PbAs2S4 (Pnma): theory against experiment

Volume
- lab: 23.16 Å³/atom (diffraction)
- calculated, PET-OMat-S (machine-learned potential): 23.84 Å³/atom
- calculated, DFT-PBE: 23.55 Å³/atom
- calculated, PET-MAD-S 1.6 (machine-learned potential): 23.86 Å³/atom